TaFe4Al3 (110) in P4/mmm, tetragonal, 10.3 Å film by DFT (PBEsol) => work function φ 4.72 eV
Sc6Ag5Bi in Immm, orthorhombic, neutral point defect V(Sc) (next to 7 Ag, 1 Bi and 6 Sc), 24-atom cell by hybrid DFT (HSE06) => density of states N(E) averaged over approximately EF ± 0.4 eV 0.589 states/eV per atom
Pt5Cu2Ga (100) in Pbam, orthorhombic, 13.4 Å film by BEEF-vdW => work function φ 5.12 eV
Ba2Mg3Al in R-3m, rhombohedral, point defect Pb(Al), 1 in 4 by DFT (r2SCAN) => substitution energy E_sub -1.19 eV
Hf2Pd3In in P-3m1, trigonal, point defect Cd(In), 1 in 6 by PET-OMAD-S (machine-learned potential) => substitution energy E_sub 0.24 eV
AuCu2In4, (100) thin film, about 11 Å thick (on the ordered crystal's own axes), with Sn for the outermost In by DFT (PBEsol) => average nearest-neighbor distance 2.637 Å, distance between the outermost atomic planes 9.918 Å, substituent–host NN distance in the slab 2.666 Å
ordered CaSnAs0.5P0.5 (110) in P4mm, tetragonal, 8.9 Å film by PET-OMAD-S (machine-learned potential) => specific surface energy 0.41 J/m²
InAl5P4Sb2 in P3m1, Ge substituting for Sb (next to 1 Al and 3 In), 1 in 6 by DFT (PBEsol) => substitution energy E_sub -0.27 eV
CdZn3O4 in P21, neutral Cd vacancy, 32-atom cell by DFT (PBEsol) (remark: doubtful: the moment doesn't fit the electron count, so bands are partly filled on this k-mesh) => computed largest gap near EF 0.634 eV, computed E_gap (HOMO-LUMO) 0.000 eV; vs measured: CdZn3O4 (alloy, P63mc): band gap = 2.46 eV (film, near-band-edge luminescence)
Al6N4PSb in Cm, neutral Al vacancy (site 2 of 6), 24-atom cell by hybrid DFT (HSE06) => density of states N(E) averaged over approximately EF ± 0.4 eV 0.177 states/eV per atom
Mn5Fe2Ni3 (110) in P4/mmm, tetragonal, 8.0 Å film by DFT (PBEsol) (remark: doubtful) => magnetic moment 1.64 Bohr magnetons per atom
CaVB4 (11-20) in P6/mmm, hexagonal, 6.1 Å film by hybrid DFT (HSE06) => work function φ 3.61 eV
Ca2Pd3Bi in R-3m, rhombohedral by hybrid DFT (HSE06) => density of states N(E) averaged over approximately EF ± 0.4 eV 0.400 states/eV per atom, isotropic shear modulus μ (Hill approximation) 26.92 GPa, E_Hill 72.28 GPa, elastic tensor component C11 114.1 GPa, elastic tensor component C12 41.68 GPa, elastic tensor component C13 61.16 GPa
SrAuBi in F-43m, (110) surface, 10.0 Å film by hybrid DFT (HSE06) (remark: doubtful) => computed Eg 0.29 eV
MgRh2In in Fm-3m, (110) surface, 8.9 Å film by hybrid DFT (HSE06) => computed Eg 0.00 eV
RbLi2BiCl6 in R-3 by BLYP+D3(BJ) => CBM effective mass 1.08 m0
ordered PbSnTe1.5Se0.5 in Cm, monoclinic by SOGGA11 => hole conductivity effective mass (directional harmonic mean) 0.206 m0
CuGe2P3 (010) in Cc, monoclinic, 5.7 Å film by WC => computed Eg 0.00 eV; vs measured: bulk CuGe2P3 (phase not stated): band gap = 0.9 eV (298 K)
CaPtGeSi2 in I4mm, tetragonal by hybrid DFT (HSE06) => computed Eg 0.00 eV
Au2Ag3 in Fdd2, orthorhombic by EAM (force field) => average volume per atom 17.2 Å³ per atom
RbK5As2 in P3m1 by PET-OMAD-S (machine-learned potential) => average volume per atom 37.3 Å³ per atom
RbLiTe in P4/nmm, neutral Te vacancy, 48-atom cell, from the pure elements by DFT (r2SCAN) => E_f 4.59 eV
Zr2Ti2C3 in C2/m, (001) surface, 15.8 Å film by WC => density of states N(E) averaged over approximately EF ± 0.2 eV 0.615 states/eV per atom
AlTaC2 in P3m1 by WC => density of states N(E) averaged over approximately EF ± 0.4 eV 0.155 states/eV per atom
BaIr in P63/mmc, hexagonal, point defect Pd(Ir) (site 1 of 2), 1 in 16 by PET-OMAD-S (machine-learned potential) => substitution energy E_sub -0.31 eV
PdAu2Zn6 (100) in C2/m, monoclinic, 4.2 Å film by hybrid DFT (HSE06) => work function φ 3.96 eV
ordered PdSe0.75S1.25 in P3m1, trigonal by r2SCAN+D3(BJ) => density 6.255 g/cm³, average nearest-neighbor distance 2.420 Å, a-axis lattice constant 7.258 Å, lattice parameter c 4.788 Å, Se–neighbour distance averaged over the 3 closest atoms 2.494 Å, S–neighbour distance averaged over the 3 closest atoms 2.411 Å
Sc3Bi2Se in C2/m, S substituting for Se, 1 in 6 by r2SCAN+SOC => density of states N(E) averaged over approximately EF ± 0.4 eV 0.456 states/eV per atom
Ba2BiTaO6 in R-3, rhombohedral, point defect Te(Bi), 1 in 4 by hybrid DFT (HSE06) => computed E_gap (HOMO-LUMO) 1.726 eV, M_tot per cell 1 Bohr magnetons, largest on-site spin moment 0.133 Bohr magnetons
Sc4IrCu2Zn in R-3m, rhombohedral, neutral point defect V(Sc) (14-fold site), 32-atom cell, from the pure elements by DFT (r2SCAN) => E_f 2.91 eV
CaScCu2Ge2 (11-20) in P-3m1, trigonal, 4.2 Å film by DFT (r2SCAN) => density of states N(E) averaged over approximately EF ± 0.2 eV 0.581 states/eV per atom
Zr6IrSn2 in P-62m, hexagonal, point defect Sb(Sn), 1 in 6 by DFT (r2SCAN) => density of states N(E) averaged over approximately EF ± 0.4 eV 0.906 states/eV per atom